Calculated properties

hafnium orthosilicate (HfSiO4) [I4_1/amd], +2.4% uniaxial strain along [100] by optB88-vdW => directionally averaged hole effective mass (harmonic mean) 2.268 mₑ
trigonal Te [P3121] by r²SCAN => theoretical minimum direct energy gap 0.582 eV; vs experimental value: band gap = 0.33 eV
NbHfGa6 [C2/m], on the lattice of NbVGa6 by PBE => DOS near EF (about ±0.2 eV) 0.217 states/eV per atom
barium niobium zirconium oxide (Ba2NbZrO6) [P4/mmm] by LAK => DOS near EF (about ±0.2 eV) 0.250 states/eV per atom
Sn3V2S2Se8 [P3m1] by PBE+D3(BJ) => theoretical band-gap energy 0.00 eV
LiMgPdSn intermetallic [F-43m] by PBEsol => bulk modulus K 84 GPa
hafnium tungsten carbide (Hf2WC3) [I4/mmm] by PBEsol => volumetric mass density 13.94 g cm⁻³, mean nearest-neighbour distance 2.210 angstrom, lattice parameter along the a axis 3.193 angstrom, unit cell dimension c 13.48 angstrom, ⟨d⟩ from the W site to its 6 NNs 2.234 angstrom
SnTi4C3Ge2 [P3m1] by r²SCAN (remark: doubtful: it includes the strain energy of another functional's geometry) => ΔEf 0.03 eV atom⁻¹
strontium bismuth tantalum oxide (Sr2BiTaO6) [P4/mmm] by PBE => ΔEf -2.29 eV atom⁻¹
Cu3Au-type ZrIr3, +1% biaxial strain in the (001) plane, other dimensions held by MACE-MPA-0 (machine-learned potential) (remark: without LO-TO splitting) => highest Γ-point phonon frequency 180 cm-1
fcc titanium by RPBE => C44 58.67 GPa, VRH Poisson's ratio 0.336, polycrystalline longitudinal elastic wave velocity vl 5.832 km/s, transverse wave speed cT in a polycrystalline solid 2.898 km/s, Debye temperature from elastic constants 370.0 K; vs experimental value: Ti (P63/mmc): transverse speed of sound = 3.19 km/s (polycrystal), Debye temperature = 430 K (approximate value); Ti (hcp, P63/mmc): Poisson's ratio = 0.33; Ti (phase not stated): longitudinal speed of sound = 6070 m/s (polycrystal, 293 K, isotropic, unbounded solid)
CaZn5 intermetallic [P6/mmm] by PBE => ΔEf -0.22 eV atom⁻¹; vs experimental value: formation enthalpy = -0.239 eV/atom (hexagonal, 298 K)
TaRu3 [Pm-3m] by LAK => average volume per atom 15.1 Å^3/atom
PdCo3Ge2Si2 [Pm] by PBE => ΔEf -0.38 eV atom⁻¹
lead silicide (PbSi4) [R3m] by PBEsol => average volume per atom 23.3 Å^3/atom
Hg2Zn5S6Te [R3m], +1% biaxial strain in the (0001) plane by r2SCAN+D3(BJ) => average volume per atom 22.5 Å^3/atom
ordered Sn1.5Ge1.5N4 [R3] by PET-MAD-S 1.6 (machine-learned potential) (remark: without LO-TO splitting) => highest Γ-point phonon frequency 815 cm-1
TiVFe2 intermetallic [P4/mmm], -1% biaxial strain in the (001) plane by PBEsol => average volume per atom 11.8 Å^3/atom
In4PbSiP4 [Amm2] by PET-OMAD-S (machine-learned potential) (remark: without LO-TO splitting) => highest Γ-point phonon frequency 465 cm-1
AuHO [Aem2], -2.4% biaxial strain in the (100) plane by CHGNet 0.3.0+D3(BJ) (machine-learned potential) => average volume per atom 12.0 Å^3/atom
ZrWVC3 [P3m1] by r²SCAN => DOS near EF (about ±0.2 eV) 0.445 states/eV per atom
spinel iron thioindate, +3.6% uniaxial strain along [001] by PBEsol => average volume per atom 20.9 Å^3/atom
cesium thallium titanium hydride (CsTlTiH6) [P3m1] by HSE06 => theoretical band-gap energy 2.42 eV
sodium potassium zinc oxide (NaKZnO2) [I4mm], at 7.5 GPa by SevenNet-l3i5 (machine-learned potential) => average volume per atom 15.8 Å^3/atom; vs experimental value: NaKZnO2 (P21/c) at ambient pressure: volume = 15.13 Å³/atom (diffraction)
MgCuAl4O8 [F-43m], -2% uniaxial strain along [001] by MACE-MPA-0 (machine-learned potential) => E(ε) − E(0) 1.770 meV/atom, uniaxial stress σ (positive in tension) -2.832 GPa
titanium molybdenum sulfide (TiMoS4) [P-6m2], +2.25% shear strain between [11-20] and [1-100] by PBE+D3(BJ) (remark: doubtful) => DOS near EF (about ±0.2 eV) 0.192 states/eV per atom
manganese iron boride (MnFeB8) [P2/m] by PBE => minimum first-shell coordination distance d_min of B 1.706 angstrom, maximum distance from B to its first-shell neighbors 2.143 angstrom
rutile SnO2 [P42/mnm], +2.4% shear strain between [001] and [100] by GW (G₀W₀@PBE) => theoretical minimum direct energy gap 2.270 eV; vs experimental value: unstrained SnO2 (rutile, P42/mnm): band gap = 3.5 eV
barium zirconium titanium oxide (Ba3ZrTi2O9) [P-3m1], +4.5% shear strain between [0001] and [1-100] by PBEsol => electron band mass 0.60 mₑ
wurtzite GaN [P63mc] by WC => average volume per atom 11.5 Å^3/atom; vs experimental value: volume = 11.52 Å³/atom (diffraction)
bcc Fe [Im-3m] by PBE => DOS near EF (about ±0.2 eV) 0.962 states/eV per atom, ⟨vF⟩ 3.963 10⁵ m/s, spin polarisation near the Fermi level 47.85 %, Hill shear modulus 86.40 GPa, polycrystalline Young's modulus (Hill) 225.6 GPa, C11 278.8 GPa; vs experimental value: shear modulus = 80 GPa (average value for common material), Young's modulus = 211 GPa (electrolytic iron), C11 = 237 GPa (α, single crystal)
potassium silver lithium sulfide (KAg3Li4S4) [P-43m] by PBE (remark: doubtful: the cell is unstable against strain in DFT) => C11 66.31 GPa, C12 31.68 GPa, C44 -19.06 GPa